formula  space group  case  method  remark  result  measured
MgCuIn  F-43m, no. 216  -  DFT (PBEsol)  -  room-temperature resistivity 4.6 μΩ·cm  -
GaNbO4  I-4  -  DD-RSH-CAM  -  theoretical direct gap Eg,dir 9.440 eV  -
Ta3Nb4  I4/mmm, no. 139  biaxially strained by -0.8% in the (001) plane  r2SCAN meta-GGA  -  perpendicular strain ε⊥ along the (001) normal 1.009 %  -
CrAlSe3  Cmc21  -  r2SCAN meta-GGA  doubtful: it includes the strain energy of another functional's geometry  ΔEf -0.93 eV/atom  -
ordered Cd0.25Mg0.75O  R-3m, no. 166  -  HSE06 hybrid DFT  -  theoretical direct gap Eg,dir 4.027 eV  -
NaFeS3  R-3, no. 148  (0001) biaxial strain, ε∥ = +2%, ε⊥ = 0  DFT (PBEsol)  -  total energy per atom referenced to zero strain 6.836 meV per atom; mean biaxial stress (tension positive) 2.813 GPa  -
NiPtF6  R-3, no. 148  -  HSE06 hybrid DFT  -  average volume per atom 12.6 Å^3/atom  volume 12.00 Å³/atom (diffraction)
K2TlIn3Br6  C2, no. 5  -  DFT (PBEsol)  -  frequency of the highest optical mode at Γ in the computed cell 123.2 cm-1; ΔH_mix relative to KTl2Br3 (Immm) and KIn2Br3 (Immm) 0.092 meV per atom  -
BaCa2Se2S  Imm2, no. 44  -  r2SCAN meta-GGA  -  frequency of the highest optical mode at Γ in the computed cell 235.4 cm-1  -
Be2PN3  Cmc2_1, no. 36  -  PET-MAD-S 1.6+D3(BJ) (machine-learned potential)  -  minimum optical phonon frequency ω_min at the Γ point (imaginary modes negative) 327.8 cm-1; direction-averaged lattice contribution to the thermal conductivity at 300 K 120.6 W/m-K; average κL at 300 K (isotopically pure) 120.8 W/m-K  -
In3AlSb4  P3m1  -  r2SCAN meta-GGA  -  mass density 5.288 g/cm³; average nearest-neighbor distance 2.773 angstrom; lattice parameter a 4.553 angstrom; lattice parameter c 15.01 angstrom; average distance from the Sb site to its 4 nearest neighbors 2.798 angstrom  -
VMoNbC3  Imm2, no. 44  -  DFT (PBEsol)  -  minimum optical phonon frequency ω_min at the Γ point (imaginary modes negative) 113.9 cm-1  -
Li4BaBi2  R-3m, no. 166  -  DFT-LDA  doubtful: it includes the strain energy of another functional's geometry  ΔEf -0.74 eV/atom  -
iron dicarbide (FeC2)  Pmmn, no. 59  -  r2SCAN+SOC  -  electronic DOS in a window of about ±0.4 eV centered on the Fermi energy 0.502 states/eV per atom; maximum local spin moment 2.029 Bohr magnetons; maximum absolute local orbital moment 0.090 Bohr magnetons  -
Sb3Ga2N4As  R3m, no. 160  -  SevenNet-l3i5 (machine-learned potential)  without LO-TO splitting  ω_max(Γ) 552 cm-1  -
CuSiP2  I-42d, no. 122  -  r2SCAN meta-GGA  without LO-TO splitting  ω_max(Γ) 466 cm-1  -